DFT results

Formula, Symmetry, Case, Theory, Remark, Result, expt.
rhombohedral GaRh₃La₂, No. 166, -, r2SCAN, -, density 9.52 g/cm³; cohesive energy 5.37 eV/atom; states at Fermi level 0.38 per eV per atom, -
trigonal Zn₄NaAs₃, No. 164, -, r2SCAN, -, volume 20.6 Å³/atom, "Zn4NaAs3 (R-3m): volume = 20.61 Å³/atom (200 K, diffraction)"
tetragonal Zn₄Pt₂Nd, No. 136, -, r2SCAN, 4f moments left out, net magnetic moment 0.00 μB/atom, -
KCrF3, I4/mcm, -, HSE06, -, calculated band gap 3.46 eV, -
orthorhombic SnMn₂Ba₂Sb₃, No. 71, -, r2SCAN, -, net magnetic moment 0.00 μB/atom, -
BaCuSF, P4/nmm, -, PBE, -, density 5.41 g/cm³; energy above competing phases 3 meV/atom; cohesive energy 4.46 eV/atom, -
rhombohedral BeMnSb, No. 160, -, r2SCAN, -, largest atomic moment 3.93 μB; magnetisation 0.00 T; size of the spin polarisation at Fermi level 0.0 %; lead of parallel spins over the best other order -42 meV per magnetic atom, -
monoclinic Te₂BrCl, No. 12, -, HSE06, -, calculated band gap 1.47 eV, -
La3Tm3AuBi2, P-62m, -, r2SCAN, -, formation energy -0.81 eV/atom, -
MoO2, Imm2, -, PBEsol, -, net magnetic moment 0.00 μB/atom, -
Cu2MgTiO4, C2/c, -, r2SCAN, -, density 4.84 g/cm³; energy above competing phases 13 meV/atom; cohesive energy 5.40 eV/atom, -
EuGa, Cmcm, -, PBE, -, density 6.78 g/cm³; energy above competing phases 11 meV/atom; cohesive energy 2.76 eV/atom; states at Fermi level 1.04 per eV per atom, -
monoclinic SnLa₂Na₂Se₅, No. 12, -, r2SCAN+rVV10, -, formation energy -1.69 eV/atom, -
monoclinic Ag₂TeI₆, No. 9, -, HSE06, -, calculated band gap 1.98 eV, -
monoclinic vanadium(III) oxyhydroxide, No. 7, -, r2SCANh, -, largest atomic moment 1.49 μB; magnetisation 0.00 T; lead of parallel spins over the best other order -14 meV per magnetic atom, -
tetragonal CuLi₂Ge, No. 129, -, r2SCAN, -, calculated band gap 0.00 eV, -
orthorhombic PdBaKAs, No. 62, -, HSE06, -, calculated band gap 0.71 eV, -
monoclinic LiGe₂N₃, No. 9, -, r2SCAN, -, density 4.92 g/cm³; energy above competing phases 24 meV/atom; cohesive energy 4.38 eV/atom, -
rutile MgF2, P42/mnm, -, PBE, -, volume 11.4 Å³/atom, volume = 10.88 Å³/atom (diffraction)
tetragonal HgTl₂Te₄, No. 122, -, HSE06, -, calculated least direct gap 1.17 eV, -
hexagonal Mn₂GeTe₃, No. 194, -, r2SCAN+rVV10, -, formation energy -0.35 eV/atom, -
paraelectric barium monoaluminate, -, -, G₀W₀@r2SCAN (with r2SCAN's spin-orbit coupling added), -, calculated excess of the least direct gap over the band gap by G0W0 with spin-orbit coupling 0.15 eV, -
hexagonal lithium tetrahydroborate, No. 186, -, r2SCAN, -, volume 7.9 Å³/atom, -
Lu2CoSi3, P6/mmm, -, r2SCAN, -, bulk modulus 114 GPa, -
trigonal LiCaCoO₆H₆, No. 163, -, r2SCAN+rVV10, -, volume 8.0 Å³/atom, -
CaLa6Zr6F44, R3, -, PBE0, -, calculated band gap 9.40 eV, -
wurtzite magnesium selenide, -, -, r2SCAN, -, formation energy -1.47 eV/atom, "MgSe (Fm-3m): formation enthalpy = -293 kJ/mol (powder, tabulated experimental enthalpy)"
orthorhombic Lu(OH)Se·H₂O, No. 25, -, r2SCAN+rVV10, -, density 6.13 g/cm³; energy above competing phases 36 meV/atom; cohesive energy 4.50 eV/atom, -
rhombohedral Sn₅Bi₂I₁₀, No. 166, -, r2SCAN+rVV10, -, volume 40.2 Å³/atom, -
Zn(OH)2, P21, -, "r2SCAN+rVV10, harmonic", -, "lowest optical phonon at Γ (negative if imaginary) by r2SCAN 77 cm⁻¹; highest phonon at Γ without the LO shift by r2SCAN 3611 cm⁻¹; lowest phonon among the waves that double the cell (negative if imaginary) by r2SCAN 54 cm⁻¹; most imaginary phonon (negative, or 0 if there is none) by r2SCAN 0 cm⁻¹; top of the phonon spectrum by r2SCAN 3622 cm⁻¹; mean phonon frequency by r2SCAN 872 cm⁻¹", -
tetragonal CuRuYP₂, No. 129, nonmagnetic calculation, r2SCAN, -, density 6.76 g/cm³; cohesive energy 5.15 eV/atom; states at Fermi level 0.21 per eV per atom, -
MnScRuO6, P312, -, r2SCAN, -, volume 10.7 Å³/atom, -